Simulation summary

Q: What does r²SCAN+rVV10 give for ordered ZrS1.5Se0.5 (P3m1)?
A: The calculated E_g (direct) is 1.346 eV.

Q: What does MACE-MPA-0 (machine-learned potential) give for ordered Mg0.5Zn0.5O (P-1)?
A: The volume per atom is 9.9 Å³ per atom.

Q: What does PET-OMat-S (machine-learned potential) give for ordered Hf0.4Ti0.6N (R-3m) (+2% (0001) biaxial strain)?
A: The E_strained − E_unstrained is 11.93 meV per atom and the ⟨σ_∥⟩ (tension positive) is 8.918 GPa.

Task: estimate the WC result for ScAuGe (P42/mmc).
Answer: DOS within ~0.4 eV of E_F 0.681 states/eV per atom

Q: What does HSE give for wurtzite cadmium telluride (P6_3mc) (starting from the wurtzite structure)?
A: The calculated E_g (direct) is 1.403 eV.
In the lab, CdTe (wurtzite, P63mc) shows a band gap of 1.53 eV (nanostructure, micro-photoluminescence).

Q: What does LDA give for D022 VPd3 (I4/mmm) (remark: not the ground state)?
A: The DOS within ~0.2 eV of E_F is 0.835 states/eV per atom, the average band velocity magnitude at E_F is 2.903 10⁵ m/s, the spin polarization ratio near the Fermi energy is 14.41 % and the highest spin moment of any atom is 0.234 Bohr magnetons.

Q: What does PET-OMat-S+D3(BJ) (machine-learned potential) give for wurtzite copper(I) chloride (+2% uniaxial strain parallel to [1-100])?
A: The volume per atom is 18.9 Å³ per atom.
Experimentally, unstrained CuCl (P63mc) has a volume of 21.25 Å³/atom (diffraction).

Q: What does SevenNet-l3i5 (machine-learned potential) give for NbZrCSi (R3m)?
A: The volume per atom is 15.1 Å³ per atom.

Q: What does LDA give for Al3Ga3Au2Ir2 (Pm)?
A: The volume per atom is 16.1 Å³ per atom.

Q: What does GGA-PBEsol give for Au3Mg2 (P-3m1)?
A: The E_f is -0.39 eV atom⁻¹.

Q: What does LDA give for ordered SnS1.5Se0.5 (P3m1) (remark: doubtful)?
A: The DOS within ~0.2 eV of E_F is 0.216 states/eV per atom.

Q: What does r²SCAN+D3(BJ)-ATM give for ordered Si0.5Sn0.5 (P6_3mc)?
A: The G_H is 42.37 GPa, the E_VRH is 104.4 GPa, the relative total energy (Pmm2 phase taken as zero) is -3.45 meV per atom, the Poisson's ratio (Hill) is 0.232 and the Vickers hardness (empirical model) is 6.398 GPa.

Task: estimate the GGA-PBE result for Sn2Ag3Ni3 (P-4m2).
Answer: ρ 9.583 g/cm3, mean nearest-neighbour distance 2.709 Å, cell parameter a 4.316 Å, cell length c 6.857 Å and ⟨d_NN⟩ (Ag site, 12-fold coordination) 2.871 Å

Task: estimate the WC result for WHfB (P3m1).
Answer: DOS within ~0.2 eV of E_F 0.798 states/eV per atom and average band velocity magnitude at E_F 3.294 10⁵ m/s

Q: What does GGA-PBE give for Zn7S4Se3 (R3m) (R3m ordering, 14% unlike pairs)?
A: The ρ is 4.514 g/cm3, the mean nearest-neighbour distance is 2.393 Å, the cell parameter a is 3.939 Å and the cell length c is 67.60 Å.

Task: estimate the MACE-MPA-0 (machine-learned potential) result for W2Hf3Si3 (P6_3/mcm).
Answer: G_H 97.65 GPa, E_VRH 251.5 GPa, stiffness matrix element C11 367.1 GPa, stiffness matrix element C12 148.0 GPa, stiffness matrix element C13 72.33 GPa and stiffness matrix element C33 458.9 GPa

Task: estimate the GGA-PBEsol result for BaSrMgO3 (Imm2).
Answer: hole eff. mass (directional harmonic avg.) 1.062 mₑ

Q: What does GGA-PBE give for AlHg3 (I4/mmm)?
A: The DOS within ~0.2 eV of E_F is 0.348 states/eV per atom and the average band velocity magnitude at E_F is 11.70 10⁵ m/s.

Q: What does GGA-PBEsol give for HfMoTi2O8 (P2)?
A: The DOS within ~0.4 eV of E_F is 0.326 states/eV per atom and the highest spin moment of any atom is 1.180 Bohr magnetons.

Task: estimate the r²SCAN result for HfLi8O6 (R-3) (external pressure of 2.5 GPa).
Answer: volume per atom 8.5 Å³ per atom

Task: estimate the HSEsol result for PbGe4Se3Te2 (R3m) (+2.4% biaxial strain in the (0001) plane).
Answer: calculated E_g (direct) 0.962 eV

Task: estimate the r²SCAN result for TaTi3Si4 (Pmmm).
Answer: DOS within ~0.2 eV of E_F 0.546 states/eV per atom

Task: estimate the LAK result for BaAs2 (P6/mmm) (remark: doubtful).
Answer: average band velocity magnitude at E_F 4.520 10⁵ m/s

Task: estimate the GGA-PBEsol result for PdB (Pnma) (on the lattice of CoB).
Answer: DOS within ~0.2 eV of E_F 0.225 states/eV per atom